Simulation summary

As1 In4 P3 (R-3m, #166), -0.8% biaxial strain in the (10-10) plane by DFT (PBEsol) -> lattice strain Δd/d0 of the (10-10) planes 0.757 %
molybdenum tin selenide (MoSn2Se6) (C2/m, #12) by HSE06 hybrid DFT -> net magnetization 0.17 μ_B/atom
LaPdRuSn2 intermetallic (I-4m2, #119) by DFT (PBE) -> unit cell dimension a 4.459 Å, c 11.47 Å, crystal density 8.499 g/cm³, mean nearest-neighbour distance 2.806 Å, shortest center-to-vertex distance in the La coordination polyhedron 3.474 Å, maximum distance from La to its first-shell neighbors 3.633 Å
manganese mercury telluride (Mn5HgTe6) (P3m1, #156) by MACE-MPA-0 (machine-learned potential) -> minimum optical phonon frequency ω_min at the Γ point (imaginary modes negative) 18.31 cm⁻¹
CuPt-ordered InGaAs2 by DFT (PBE) -> cell volume per atom 26.7 Å3/atom
PbTi2SnO6 (P4/mmm) by HSE06 hybrid DFT -> calculated Eg^dir 2.258 eV
iron hafnium silicide (Fe2HfSi2) (Pbcm, #57) by DFT (PBE) -> unit cell dimension a 7.431 Å, lattice constant b 7.031 Å, c 5.016 Å, crystal density 8.777 g/cm³, mean nearest-neighbour distance 2.389 Å, shortest center-to-vertex distance in the Hf coordination polyhedron 2.700 Å; vs expt.: a = 7.445, b = 7.054, c = 5.057 Å (orthorhombic HfFe2Si2 type, powder X-ray diffraction, on the paper's own axes)
cesium platinum selenide (CsPt2Se3) (R-3m, #166), at 2 GPa by HSE06@PBE -> calculated Eg^dir 1.663 eV